DFT results

Experimentally, ScSe (Fm-3m) has a volume of 20.09 Å³/atom (diffraction). Calculations on rock-salt ScSe in Fm-3m with PBE yield a volume of 20.6 Å3/atom.
Calculations on N1 Ti1 Zr1 in Pmn2_1 with PET-OMAD-S (machine-learned potential) yield a lowest zone-centre optic mode frequency (negative when imaginary) of 118.6 1/cm.